{"compound": "intermetallic PtNi₂CuTi₄", "space_group": "P4mm", "method": "HSE06", "calculated energy band gap [eV]": 0.0}
{"compound": "Ga3Al4As6Sb", "space_group": "Imm2", "method": "HSEsol", "calculated energy band gap [eV]": 1.5}
{"compound": "Rh₄Ir₂In₂BC", "space_group": "I4/mmm", "method": "HSE06", "calculated energy band gap [eV]": 0.0}
{"compound": "gadolinium aluminum oxide (Gd₃AlO)", "space_group": "P-4m2", "method": "HSE12s", "calculated energy band gap [eV]": 0.0}
{"compound": "NaCuBi₂O₂S₂", "space_group": "P-4m2", "method": "HSE06+D3(BJ)", "calculated energy band gap [eV]": 1.7}
{"compound": "zinc aluminum selenide (ZnAl₂Se₄)", "space_group": "R-3m", "method": "HSE06+D3(BJ)", "calculated energy band gap [eV]": 1.9, "experimental value": "ZnAl2Se4 (I-4): band gap = 3.52 eV (13 K, optical energy gap)"}
{"compound": "intermetallic WOs₂Ga", "space_group": "P4/mmm", "method": "HSE06", "calculated energy band gap [eV]": 0.0}
{"compound": "TiFe₆Ge₄Si₂", "space_group": "P6/mmm", "system": "-1.5% [1-100] uniaxial strain", "method": "PBEsol+DMFT", "calculated energy band gap [eV]": 0.0}